Calculated properties

DFT (LDA) gives monoclinic PbCd3Se4 [#8] a hole conductivity effective mass (directional harmonic mean) of 0.582 m0.
DFT-PBE predicts that rhombohedral ordered GeTe0.5Se0.5 [#160] (-3% (0001) biaxial strain, out-of-plane dimension fixed) has a strain-induced change in total energy of 18.10 meV atom⁻¹ and an average in-plane stress (tensile positive) of -3.982 GPa.
DFT-PBE gives monoclinic ordered K0.5Na0.5HS [#6] (remark: doubtful) a static dielectric constant of 13.
rev-vdW-DF2 gives trigonal PbSnZnS3 [#156] an E_form of -0.6 eV atom⁻¹.
RPBE predicts that B3 ZnO (under uniaxial strain of +1.5% in the [111] direction) has a strain-induced change in total energy of 1.716 meV atom⁻¹ and a uniaxial normal stress (compression negative) of 2.908 GPa.
GW (G0W0@PBE) predicts that Mo2S2SeTe [P3m1] has a theoretical minimum direct band gap of 1.578 eV.
DFT (LDA) predicts that a sheet of MoS2 has a VBM depth below vacuum of 6.2 eV.
DFT-PBE gives trigonal AuGaSe2 [#156] (remark: doubtful) an average Fermi velocity of 2.896 10⁵ m/s.
DFT-PBEsol predicts that ReO3-type WO3 (ε_biax = +1% in the (001) plane) has a strain-induced change in total energy of 5.327 meV atom⁻¹ and an average in-plane stress (tensile positive) of 6.458 GPa.
DFT-PBE gives trigonal Ga2AsBi [#156] (under uniaxial strain of -1% in the [1-100] direction) an avg. transverse strain εT of 0.257 %.
DFT (LDA) gives orthorhombic AuBiH4 [#65] (under 4 GPa pressure) a D(E) averaged from about 0.2 eV below to about 0.2 eV above EF of 0.223 states/eV per atom.
SevenNet-l3i5 (machine-learned potential) gives Ru3CoNi4 [P2/m] a VRH shear modulus G of 84.02 GPa, a Young's modulus (Voigt–Reuss–Hill average) of 226.4 GPa, a Poisson's ratio (Hill) of 0.347, a vL (polycrystal) of 5.891 km s⁻¹, a transverse sound velocity vt of the polycrystalline aggregate of 2.852 km s⁻¹ and a ΘD (elastic) of 416.9 K.
DFT-PBE gives antiperovskite La3AlC an a-axis length of 5.202 Å, a crystal density of 5.374 g/cm3, a mean distance to the closest neighbouring atom of 2.817 Å, a min. C–1NN distance of 2.601 Å and a maximum first-shell C–neighbour separation r_max of 2.601 Å.
MACE-MPA-0 (machine-learned potential) predicts that WTaIrPt [Pmm2] (remark: without LO-TO splitting) has a top zone-centre optical mode of 152 1/cm.
DFT-PBE gives rhombohedral PtCoOSe [#160] (under uniaxial strain of +1.5% in the [11-20] direction) (remark: doubtful) a D(E) averaged from about 0.2 eV below to about 0.2 eV above EF of 0.450 states/eV per atom.
DFT-PBE predicts that tetragonal SrPbRu2O6 [#121] has a net magnetic moment μ of 0.4 μB/atom.
DFT-PBEsol predicts that monoclinic ordered Ga1.5Al0.5O3 [#8] (+2% uniaxial deformation along [010], cell otherwise fixed) has a mean distance to the closest neighbouring atom of 1.844 Å, a min. Al–1NN distance of 1.784 Å and a maximum first-shell Al–neighbour separation r_max of 1.816 Å.
DFT-PBEsol gives cubic BaTiO3 [Pm-3m] (+1.5% uniaxial strain along [110], other dimensions held) a mean distance to the closest neighbouring atom of 2.162 Å, a min. O–1NN distance of 1.991 Å and a maximum first-shell O–neighbour separation r_max of 2.006 Å.
DFT-PBEsol gives orthorhombic CuGaSeTe [#24] a compression modulus of 62 GPa.
DFT (r2SCAN) gives orthorhombic HfSn3O8 [#21] (ε_biax = -1.5% in the (001) plane) a cell volume per atom of 14 Å³ per atom.
PET-OMat-S (machine-learned potential) predicts that rhombohedral Na4HgP2 [#166] has an E_form of -0.4 eV atom⁻¹.
MACE-MPA-0 (machine-learned potential) gives AgNiCu2 [R-3m] (remark: without LO-TO splitting) a top zone-centre optical mode of 248 1/cm.
DFT (r2SCAN) gives orthorhombic SnTiO3 [#38] a theoretical band gap of 1.4 eV. In the lab, SnTiO3 (R-3) shows a band gap of 1.82 eV (powder, diffuse reflectance).
SevenNet-0 (machine-learned potential) predicts that Rb2ThF6 [P-62m] has a c44 of 12.86 GPa, a Poisson's ratio (Hill) of 0.318, a vL (polycrystal) of 3.491 km s⁻¹, a transverse sound velocity vt of the polycrystalline aggregate of 1.803 km s⁻¹ and a ΘD (elastic) of 228.8 K.